DFT results

Task: estimate the r2SCAN result for MgZn<sub>3</sub>O<sub>4</sub> (110) (space group Cmcm) (11.0 Å thin film).
Answer: calculated smallest direct gap 1.948 eV
As measured, MgZn3O4 (alloy, P63mc) has a band gap of 3.83 eV (film, optical absorption).

Q: What does HSE06 give for a (100) film of SrZnAsF (about 8 Å thick, with Sb for the outermost As)?
A: The calculated smallest direct gap is 1.278 eV.

Task: estimate the HSE06+D3(BJ) result for a two-dimensional (2D) nanosheet of SnPtS<sub>3</sub>Se (space group Cm) (1-layer slab).
Answer: calculated smallest direct gap 2.459 eV

Q: What does r²SCAN+rVV10 give for a two-dimensional (2D) nanosheet of HfZrS<sub>4</sub> (space group C2/m) (1-layer slab)?
A: The calculated smallest direct gap is 1.540 eV.

Q: What does r²SCAN+D3(BJ) give for Ca<sub>3</sub>VN<sub>3</sub> (space group Cmcm)?
A: The calculated smallest direct gap is 1.280 eV.

Task: estimate the r²SCAN+D3(BJ) result for YHSe<sub>2</sub> (space group P2<sub>1</sub>/m).
Answer: calculated smallest direct gap 2.266 eV

Q: What does HSE06+D3 give for a two-dimensional (2D) nanosheet of LaTlI (space group P-3m1) (2-layer slab)?
A: The calculated smallest direct gap is 1.239 eV.

Task: estimate the HSE06 result for Li2RaSnSe4 (space group I-42m).
Answer: calculated smallest direct gap 2.751 eV

Q: What does optB86b-vdW give for ZnTe (110) (12.8 Å thin film)?
A: The calculated smallest direct gap is 1.550 eV.
Experimentally, bulk ZnTe (F-43m) has a band gap of 2.26 eV (298 K).

Q: What does HSE06 give for Li<sub>2</sub>TiN<sub>2</sub> (11-20) (space group P-3m1) (9.1 Å thin film)?
A: The calculated smallest direct gap is 2.657 eV.

Task: estimate the HISS result for ScIn<sub>3</sub>GaN<sub>5</sub> (11-20) (space group R3m) (3.4 Å thin film).
Answer: calculated smallest direct gap 2.613 eV

Q: What does SOGGA give for a thin film exposing the (100) face of AgZn<sub>2</sub>GaS<sub>4</sub> (thickness ≈ 11 Å, indexed as {110} in the underlying tetragonal cell, Se substituted for the outermost S)?
A: The calculated smallest direct gap is 1.338 eV.

Task: estimate the HSE06 result for IrAsTe (001) (space group P2<sub>1</sub>/c) (15.5 Å thin film).
Answer: calculated smallest direct gap 0.907 eV

Task: estimate the HISS result for a two-dimensional (2D) nanosheet of AgNCO (space group P2<sub>1</sub>/m) (2-layer slab).
Answer: calculated smallest direct gap 5.133 eV and hole mass (harmonic mean over directions) 1.159 m_e

Task: estimate the HSE12s result for Al<sub>2</sub>BP<sub>3</sub> (100) (space group Imm2) (3.6 Å thin film).
Answer: calculated smallest direct gap 2.732 eV

Q: What does HSE06 give for Cd<sub>3</sub>SSe<sub>2</sub> (010) (space group Cc) (6.4 Å thin film)?
A: The calculated smallest direct gap is 2.381 eV.

Task: estimate the HISS+SOC result for MgCd<sub>2</sub>Se<sub>3</sub> (110) (space group C2/m) (11.2 Å thin film).
Answer: calculated smallest direct gap 1.976 eV

Task: estimate the sX-LDA result for PdAsS (001) (space group P2<sub>1</sub>3) (11.8 Å thin film) (remark: doubtful: the gap is so narrow that the bands may be crossed or inverted).
Answer: calculated smallest direct gap 0.313 eV

Q: What does optB88-vdW give for BaO<sub>3</sub> (010) (space group Aea2) (10.7 Å thin film)?
A: The calculated smallest direct gap is 2.205 eV.

Q: What does HSE06 give for the (010) surface of Cd2Hg2ZnS5 (space group Cm) (4.1 Å film)?
A: The calculated smallest direct gap is 2.711 eV.

Q: What does HSE06 give for CaTl<sub>2</sub>Br<sub>4</sub> (100) (space group C2/m) (6.1 Å thin film)?
A: The calculated smallest direct gap is 4.443 eV.

Task: estimate the HSE06 result for CsHgInCl<sub>6</sub> (11-20) (space group P312) (10.1 Å thin film).
Answer: calculated smallest direct gap 4.307 eV

Task: estimate the r²SCAN+rVV10 result for CsLiSeO<sub>4</sub> (110) (space group F-43m) (11.5 Å thin film).
Answer: calculated smallest direct gap 4.638 eV

Task: estimate the LDA result for the (100) surface of Cu2AlBS4 (space group I-4) (12.7 Å film) (remark: doubtful: the cells may differ in a second way, such as a distortion that only some of them made, so their differences needn't come from the stated change).
Answer: calculated smallest direct gap 1.148 eV

Q: What does PBE0@PBE give for a two-dimensional (2D) nanosheet of α-GeS (1-layer slab)?
A: The calculated smallest direct gap is 3.117 eV.
As measured, bulk GeS (Pnma) has a smallest direct gap of 1.6 eV (single crystal, room-temperature absorption).

Task: estimate the rSCAN result for the (010) surface of GaAl2AsSb2 (space group Cm) (4.2 Å film).
Answer: calculated smallest direct gap 1.806 eV

Q: What does r2SCAN give for Cd<sub>2</sub>OS (space group I-42d)?
A: The calculated smallest direct gap is 0.640 eV.

Q: What does LDA give for the (100) surface of AgCl (space group P42/mnm) (10.6 Å film)?
A: The calculated smallest direct gap is 1.145 eV.
Experiment gives bulk AgCl (Fm-3m) a smallest direct gap of 5.15 eV.

Task: estimate the HSE06 result for the (010) surface of Ba2CaS3 (space group Immm) (12.3 Å film).
Answer: calculated smallest direct gap 3.142 eV

Q: What does sX-LDA give for TlCl (110) (space group Fm-3m) (11.2 Å thin film)?
A: The calculated smallest direct gap is 2.498 eV.
Experiment gives bulk TlCl (Pm-3m) a smallest direct gap of 3.42 eV.

Task: estimate the TASK result for RbScS<sub>2</sub> (11-20) (space group R-3m) (11.4 Å thin film).
Answer: calculated smallest direct gap 2.861 eV

Task: estimate the SOGGA result for RbSrCl₃ (space group Pnma).
Answer: calculated smallest direct gap 5.232 eV